Simulation summary

r²SCAN predicts that zirconium nitride fluoride (space group P2$_{1}$/c, No. 14) has a net magnetic moment of 0.00 μB/atom. a learned potential, harmonic, on a structure that the potential relaxed and DFT didn't predicts that In2SbTe (space group P4/mmm) has a lowest optical phonon at Γ (negative if imaginary) by a learned potential of 31 cm⁻¹, a highest phonon at Γ without the LO shift by a learned potential of 142 cm⁻¹, a lowest phonon among the waves that double the cell (negative if imaginary) by a learned potential of 29 cm⁻¹, a most imaginary phonon (negative, or 0 if there is none) by a learned potential of 0 cm⁻¹, a top of the phonon spectrum by a learned potential of 142 cm⁻¹ and a mean phonon frequency by a learned potential of 88 cm⁻¹. PBEsol, from the optical spectrum predicts that CrB-type LaGa (space group Cmcm) (wavelength: 633, thickness: 10) has a plasma energy of the free electrons of 2.70 eV. r²SCAN gives cubic Laves phase Cr$_{2}$Hf a largest atomic moment of 2.10 μB, a magnetisation of 0.00 T, a size of the spin polarisation at Fermi level of 0.00 % and a lead of parallel spins over the best other order of -16 meV per magnetic atom. r2SCAN+rVV10 gives AlBaGeF (space group P4/nmm, No. 129) a net magnetic moment of 0.00 μB/atom. vdW-DF-cx gives α-elemental mercury a formation energy of 0.01 eV/atom. r²SCAN predicts that Co$_{5}$LaGe$_{3}$ (space group Cmcm, No. 63) has a theoretical band gap of 0.00 eV. r²SCAN predicts that Tm3Re (space group Pnma) has a density of 11.42 g/cm³ and a states at Fermi level of 0.782 per eV per atom. r2SCAN+rVV10 predicts that a (001)-oriented surface of Bi$_{3}$CsSe$_{5}$ (space group Pnma, No. 62) has a surface energy of 0.42 J/m2. r²SCAN predicts that a (10$\bar{1}$0)-oriented surface of Rh$_{3}$Ni (space group P6$_{3}$/mmc, No. 194) has a surface energy of 2.20 J/m2. r2SCAN+rVV10 gives ZnBaSbH (space group P4/nmm, No. 129) a bulk modulus of 36 GPa. r²SCAN predicts that a (110)-oriented surface of stannite-type FeCu$_{2}$GeSe$_{4}$ (remark: may be polar) has a surface energy of 0.50 J/m2. r²SCAN predicts that TaFePt6 (space group P4/mmm) has a density of 19.20 g/cm³, an energy above competing phases of 62 meV/atom, a cohesive energy of 6.33 eV/atom and a states at Fermi level of 0.44 per eV per atom. r²SCAN gives Ti$_{3}$P (space group P4$_{2}$/n, No. 86) a largest atomic moment of 0.34 μB, a magnetisation of 0.00 T, a size of the spin polarisation at Fermi level of 0.00 % and a lead of parallel spins over the best other order of -5 meV per magnetic atom. r²SCAN gives NiMnSc2O6 (space group P21/c) a free path beyond which half of the heat is carried at 300 K by the Boltzmann equation in r2SCAN of 21.9 nm and a share of the heat-carrying phonons' scattering that is by four-phonon collisions at 300 K by the Boltzmann equation in r2SCAN of 16.0 %. Experimentally, LaNbO4 (C2/c) has an optical gap of 4.35 eV (from a fit that allows for excitons, at an unstated temperature, by diffuse reflectance, on a powder). HSE predicts that fergusonite LaNbO4 (space group C2/c) has a theoretical least direct gap of 5.44 eV. r²SCAN predicts that trirutile magnesium ditantalate has a density of 7.81 g/cm³, an energy above competing phases of 6 meV/atom and a cohesive energy of 6.99 eV/atom. HSE predicts that CdSiN$_{2}$ (space group Pna2$_{1}$, No. 33) has a theoretical band gap of 2.87 eV. r²SCAN gives Rh$_{3}$Ca$_{2}$Si (space group R$\bar{3}$m, No. 166) a width of the hyperbolic range of photon energy of 0.00 eV, a chroma C* of 4, a lightness L* of 82, a redness a* of -2, a yellowness b* of 3 and a least plasma energy over polarisations of 3.79 eV. r2SCAN+U gives ScVO3 (space group Ibca) (temperature: 300) a share of the heat-carrying phonons' scattering that is by four-phonon collisions at 300 K by the Boltzmann equation in r2SCAN+U of 2.1 %, a free path beyond which half of the heat is carried at 300 K by the Boltzmann equation in r2SCAN+U of 87.2 nm and a rise in the lattice thermal conductivity in r2SCAN+U at 300 K with one isotope of each element of 0.03 %. HSE predicts that CdC6O2N10H8 (space group Fdd2) has a theoretical least direct gap of 5.71 eV and a theoretical band gap with spin-orbit coupling of 5.67 eV. As measured, ZnSnP2 (I-42d) has a thermal conductivity of 4.2 W/(m K) (polycrystal, 300 K, flash thermal diffusivity). Boltzmann equation in r2SCAN+rVV10 predicts that chalcopyrite-type zinc tin diphosphide has a share of the lattice thermal conductivity that is tunnelling between modes at 300 K by the Boltzmann equation in r2SCAN of 0.42 %, a ratio of the best direction's lattice thermal conductivity to the worst's at 300 K by the Boltzmann equation in r2SCAN of 1.03, a lattice thermal conductivity in its worst direction at 300 K by the Boltzmann equation in r2SCAN of 40.19 W/(m K), a mean width of the phonons, as a share of their frequency, at 300 K by the Boltzmann equation in r2SCAN of 0.34 % and a mean lattice thermal conductivity at 300 K by the Boltzmann equation in r2SCAN of 40.60 W/(m K). r²SCAN gives a (102)-oriented surface of Ga$_{16}$Co$_{3}$Y$_{4}$ (space group P4/mmm, No. 123) (spin polarization neglected) a surface energy of 1.34 J/m2. HSE gives NdLaLiSbO$_{6}$ (space group P$\bar{1}$, No. 2) (remark: 4f levels left out) a theoretical band gap of 5.96 eV. HSE gives BiAgBaSe$_{3}$ (space group Cmcm, No. 63) a theoretical band gap of 1.79 eV. r²SCAN predicts that Ga$_{2}$Cd$_{4}$O$_{7}$ (space group P6$_{3}$/mmc, No. 194) has a shear modulus of 12 GPa and a Young's modulus of 35 GPa. In experiments on LaTiO3 (Pnma), the volume is 12.52 Å³/atom (diffraction). r2SCANh predicts that GdFeO3-type lanthanum titanium trioxide has a volume of 12.5 Å³/atom. r2SCAN+U predicts that V$_{4}$SrO$_{10}$ (space group P$\bar{1}$, No. 2) (gap: own, wavelength: 633, thickness: 200) has a theoretical height of the onset of absorption above the band gap of 0.03 eV, a theoretical Kane energy of the transition across the least direct gap of 0.15 eV, a refractive index at 633 nm of 2.15 and a birefringence at 633 nm of 0.610. G0W0 from r2SCAN predicts that Pb$_{2}$TlSe$_{3}$ (space group Immm, No. 71) has a narrowing of the bands at the Fermi level by G0W0 from r2SCAN of -3 %, an occupied bandwidth by G0W0 from r2SCAN of 6.28 eV and a quasiparticle weight Z at the Fermi level by G0W0 from r2SCAN of 0.701. GGA-PBEsol gives a (100)-oriented surface of Hg$_{2}$Sr$_{5}$ (space group C2/c, No. 15) a surface energy of 0.44 J/m2. r²SCAN predicts that Al5Se8 (space group F-43m) has a net magnetic moment of 0.00 μB/atom. r2SCAN+rVV10 gives a (301)-oriented surface of Ga$_{4}$S (space group I4/m, No. 87) (remark: perhaps lowered by a distortion) a surface energy of 0.10 J/m2.